Simulation summary

Pt3SSe5, neutral Pt-on-Se antisite (site 3 of 5) in a sheet, 27-atom simulation cell | HSE06 | calculated widest band gap in the vicinity of the Fermi level 1.955 eV | calculated electronic gap between occupied and empty levels 1.955 eV
PbIn (010) surface [No. 12], 10.3 Å slab | PBEsol | nearest-neighbor distance averaged over all atoms 3.252 Å | distance between the top and bottom atomic planes of the slab 8.365 Å | shortest interatomic distance 3.212 Å
MgGeO3 (magnesium metagermanate) [No. 12] | PBE | cell volume per atom 10.9 A^3/atom [experiment: MgGeO3 (C2/c): volume = 10.88 Å³/atom (293 K, diffraction)]
MnLi2F4 [No. 65], neutral F-site vacancy (4-fold site), 28-atom simulation cell | PBEsol | mean radial displacement of the defect's first coordination shell (positive outward) 0.017 Å | maximum change in position of a host atom 0.147 Å
CuS2 (copper disulfide) [No. 205], (001) slab, 11.4 Å slab | r2SCAN+rVV10 (remark: doubtful: it includes the strain energy of another functional's geometry) | surface energy σ 0.44 J/m^2
PdCoMn2 (110) surface [No. 123], 6.2 Å slab | r2SCAN (remark: doubtful: it includes the strain energy of another functional's geometry) | surface energy σ 2.08 J/m^2
Zr2CSn MAX phase [No. 194], neutral interstitial C, vs. pure elements, 32 atoms/cell | MACE-MPA-0 (machine-learned potential) | formation energy E_f 2.00 eV
NbTa2Ge4Si2 (001) surface [No. 21], 13.4 Å slab | PBE | D(E) averaged from about 0.2 eV below to about 0.2 eV above EF 0.697 states/eV per atom
HfSiO4 (hafnium silicate) [No. 216], (110) slab, 8.7 Å slab | PBE0@PBE | calculated direct band gap 3.300 eV
CaAl2Si2-type Cd2BaAs2 (10-11) surface [No. 164], 13.9 Å slab | r2SCAN+D3(BJ)-ATM | calculated electronic band gap 0.72 eV [experiment: bulk Cd2BaAs2 (CaAl2Si2-type trigonal, P-3m1): band gap = 0.4 eV (ceramic, four-probe electrical resistivity versus temperature)]
SiGeN2O [Cc] | r2SCAN | enthalpy of mixing ΔH_mix from the Imm2 end members Ge2N2O and Si2N2O 5.316 meV atom⁻¹
Ru2TaTi [No. 123], neutral Ta-site vacancy, vs. pure elements, 32 atoms/cell | r2SCAN | formation energy E_f 0.95 eV
ordered Mg0.75Zn0.25O [No. 221], neutral Mg-site vacancy, 32-atom simulation cell | PBEsol (remark: doubtful: the moment doesn't fit the electron count, so bands are partly filled on this k-mesh) | total spin magnetic moment of the cell 0.747 μB | largest single-site spin moment (m_max) 0.052 μB
PtPdNa4As4 [No. 12] | r2SCAN | D(E) averaged from about 0.4 eV below to about 0.4 eV above EF 0.159 states/eV per atom
Mg7Ge7CN13 [No. 146] | PBE+D3(BJ) | largest single-site spin moment (m_max) 0.277 μB
Li2CdMn3O8 [R-3m], neutral Mn interstitial, 28-atom cell | PBE0 | calculated electronic gap between occupied and empty levels 2.130 eV | total spin magnetic moment of the cell 25 μB | largest single-site spin moment (m_max) 4.195 μB